Simulation summary

AgCu₂Al₃O₆ in C2/m, no. 12, -1.5% equibiaxial strain in (001) by DFT-PBEsol -> lattice constant a 14.01 Å, lattice constant b 2.818 Å, lattice constant c 6.762 Å, density 5.635 g/cm³, mean distance to the nearest neighbour 1.885 Å, shortest distance from Al to its first shell of neighbours 1.868 Å
Cd₂SeTe in P4̄m2, no. 115, -2.4% biaxial strain in (001), no Poisson relaxation by DFT-PBEsol (remark: without LO-TO splitting) -> top optical phonon 185 cm-1
Si2CO6 in C222, at 2.5 GPa by r²SCAN+rVV10 -> calculated band gap 6.5 eV
α-CuInSe₂, +0.5% equibiaxial strain in (001) by PET-OMat-S+D3(BJ) (machine-learned potential) -> energy relative to the unstrained cell 0.210 meV/atom, mean in-plane stress, positive in tension 0.264 GPa
InGa₂AlS₆ in Cm, no. 8 by PBEsol+D3(BJ) (remark: doubtful: it includes the strain energy of another functional's geometry) -> energy of formation -0.8 eV/atom
Zn₃As₂ in Ia3̄, no. 206, -1% equibiaxial strain in (001) by PBE+D3(BJ) -> calculated band gap 0.0 eV; vs measured: unstrained Zn3As2 (tetragonal): band gap 0.93 eV (300 K)
Al₂Ga₂P₃As in Pm, no. 6, at 1 GPa by DFT-PBEsol (remark: doubtful) -> mean electron mass 0.30 m_e
YLuSi₂O₇ in C2, no. 5, in the unit cell of LuInSi₂O₇ by DFT-PBE (remark: doubtful) -> hole mass (harmonic mean over directions) 2.859 m_e
Ru₄GeP in P4mm, no. 99 by PET-OMat-S (machine-learned potential) -> volume 14 Å³/atom
stannite Cu₂FeSnS₄ by DFT-PBEsol -> density of states within about 0.2 eV of the Fermi level 0.384 states/eV per atom, spin polarisation near the Fermi level -63.83 %, largest spin moment on one atom 3.013 μB
CdP₂ in I4₁22, no. 98, [110], [001] shear strain component = +1.5% by GLLB-SC -> hole mass (harmonic mean over directions) 0.543 m_e
Al₆NP₃Sb₂ in P3m1, no. 156, at 6 GPa by DFT (r2SCAN) -> density of states within about 0.4 eV of the Fermi level 0.096 states/eV per atom
La₄Mn₃RuSi₄ in Pmm2, no. 25 by DFT-PBEsol -> energy of formation -0.6 eV/atom
In₂Ga₃As₅ in R3m, no. 160, -2% equibiaxial strain in (0001) by PET-OMat-S (machine-learned potential) -> volume 25 Å³/atom
InCuAl₂O₄ in P6̄m2, no. 187 by DFT (r2SCAN) -> shear modulus (Hill average) 93.74 GPa, Young's modulus (Hill average) 238.9 GPa, elastic constant C11 329.4 GPa, elastic constant C12 87.88 GPa, elastic constant C13 63.58 GPa, elastic constant C33 520.2 GPa
SrEuTi₂O₆ in Fm3̄m, no. 225, at 6 GPa by PET-OMat-S (machine-learned potential) -> volume 12 Å³/atom
MnS in R-3m, +3.6% biaxial strain in the (0001) plane by DFT-PBEsol -> volume 17 Å³/atom; vs measured: unstrained MnS (F-43m): volume 21.95 Å³/atom (diffraction)
WMoS₄, 2D form, +2% in-plane uniaxial strain perpendicular to the shortest lattice vector, other dimensions fixed by GFN1-xTB (tight binding) -> mean electron mass 0.47 m_e
brunogeierite (GeFe₂O₄), at 3 GPa by revPBE -> net moment 1.1 μB/atom
CuCo in R3̄m, no. 166 by DFT (r2SCAN) -> density of states within about 0.2 eV of the Fermi level 0.535 states/eV per atom, mean Fermi velocity 5.279 10⁵ m/s, spin polarisation near the Fermi level -50.46 %, largest spin moment on one atom 1.871 μB
InTe in R3m, no. 160 by DFT-PBE (remark: doubtful: it includes the strain energy of another functional's geometry) -> energy relative to the C2/m structure -49.52 meV/atom
Sn₂GeSi in P4̄m2, no. 115, -0.5% [110] uniaxial strain by LAK -> energy relative to the unstrained cell 0.169 meV/atom, uniaxial stress, positive in tension -0.369 GPa
Al₅P₄As in I4̄, no. 82, -3% biaxial strain in (001), no Poisson relaxation by DFT-PBEsol -> static permittivity 10
ZrAlN₂ in P3̄m1, no. 164 by SevenNet-l3i5 (machine-learned potential) -> energy of formation -1.0 eV/atom
In₂GaBi₃ in C222, no. 21 by DFT-PBEsol -> energy of formation 0.0 eV/atom
Sn₂Ge₂SSe₃ in Pm, no. 6, -2% equibiaxial strain in (001) by PBEsol0 -> calculated band gap 1.3 eV
WMo₃SSe₇ in P3m1, no. 156 by LDA (VWN) -> calculated smallest direct gap 0.941 eV
GaTe, sheet by WC -> electron affinity 4.0 eV
PbGe₇ in P3m1, no. 156, +2% [0001] uniaxial strain by r²SCAN+SOC -> calculated band gap 0.0 eV
Al₂PSb in P3m1, no. 156 by HSE03 -> calculated band gap 0.7 eV
HfZrCN in R3m, no. 160, -2.25% biaxial strain in (0001), no Poisson relaxation by DFT (LDA) -> density of states within about 0.2 eV of the Fermi level 0.234 states/eV per atom, mean Fermi velocity 8.593 10⁵ m/s
SnAl2GeO6 in R3 by DFT-PBEsol -> lattice constant a 5.103 Å, lattice constant c 13.63 Å, density 5.531 g/cm³, mean distance to the nearest neighbour 1.939 Å, shortest distance from Sn to its first shell of neighbours 2.306 Å, longest distance from Sn to its first shell of neighbours 2.306 Å